First-principles data

crystal	symmetry	system	functional	result	expt.
AlB2-type TaB2	-	-1% uniaxial strain along [11-20]	r2SCAN meta-GGA	volume per atom 9 Å³/atom	unstrained TaB2 (P6/mmm): volume 8.93 Å³/atom (diffraction)
CuAlBr4	I-4, No. 82	-	DFT (PBEsol)	K_0 9 GPa	-